PBEsol gives monoclinic Nb6C5 ((001) biaxial strain, ε = +2.4%) an a of 5.572 Å, a unit-cell edge length b of 9.628 Å, a unit-cell parameter c of 5.371 Å, a crystallographic density D_x of 7.593 g cm⁻³, a mean distance to the closest neighbouring atom of 2.140 Å and a distance from carbon to the closest atom in its first coordination shell of 2.101 Å. When Nb6C5 (C2/m) is measured, a = 5.447, b = 9.435, c = 5.447 Å (diffraction, on the paper's own axes).
HSE06@PBE predicts that CsCdBr3 (P6_3/mmc, hexagonal) (+2% strain along the [11-20] axis, no transverse cell relaxation) has a computed bandgap of 3.98 eV. In experiments on unstrained CsCdBr3 (P63/mmc), the optical gap is 4.1 eV (experimental value quoted from earlier work).
PBE predicts that TaVO5 (Cm, monoclinic) has a volume of 13.2 Å³ per atom. As measured, TaVO5 (Pnma) has a volume of 16.19 Å³/atom (diffraction).
SCAN predicts that K2ZrWO6 (P4/mmm) (remark: doubtful: it includes the strain energy of another functional's geometry) has an E_form of -2.70 eV atom⁻¹.
PBE predicts that AlBSb2 (R3m) (at 3 GPa) has a volume of 23.5 Å³ per atom.
LDA gives MgAl2S2Se2 (R-3m, rhombohedral) ((0001) biaxial strain, ε = -1.6%) a hole effective mass (harmonic mean over directions) of 0.854 m₀, a strain energy of 4.659 meV atom⁻¹ and a half-trace of the in-plane stress tensor (compression negative) of -2.189 GPa.
Stillinger-Weber (force field) predicts that HgZn2SeTe2 (P3m1) (+1.5% biaxial strain in the (10-10) plane) has a lowest optical-branch frequency at the BZ center (negative for an imaginary mode) of 44.81 cm-1.
GFN1-xTB (tight binding) predicts that W3MoS8 (Pmm2) (+0.8% biaxial strain in the (010) plane) has a hole effective mass (harmonic mean over directions) of 0.738 m₀, a strain energy of 1.521 meV atom⁻¹ and a half-trace of the in-plane stress tensor (compression negative) of 1.750 GPa.
PBE+U predicts that Cr6WO12 (R-3) has a volume of 14.8 Å³ per atom.
PBE predicts that Pb2TiSnO6 (I4/mmm, tetragonal) has a volume of 13.3 Å³ per atom.
r2SCAN gives hexagonal La2O3 a volume of 16.4 Å³ per atom. Experiment gives La2O3 (Ia-3) a volume of 18.62 Å³/atom (diffraction).
PET-MAD-S 1.6 (machine-learned potential) predicts that calcite-type GaBO3 (R-3c) (-1.2% biaxial strain in the (0001) plane) has a volume of 8.5 Å³ per atom. Measurements on unstrained GaBO3 (R-3c) find a volume of 8.53 Å³/atom (100 K, diffraction).
MACE-MPA-0 (machine-learned potential) gives ordered Hf0.5Ti0.5Se2 (P-4m2, tetragonal) a volume of 22.8 Å³ per atom.
PBE+D3 gives AgAsBr4 (C2/m, monoclinic) an electron band mass of 0.56 m₀.
BKS (force field) gives stishovite (SiO2) (P42/mnm) (+4.5% uniaxial strain along [110]) a strain energy of 25.99 meV atom⁻¹ and a uniaxial stress (tension positive) of 22.68 GPa.
PET-OMat-S (machine-learned potential) predicts that Cd2ZnS2Se (I-4m2, tetragonal) ((001) biaxial strain, ε = +0.5%) has a volume of 25.3 Å³ per atom.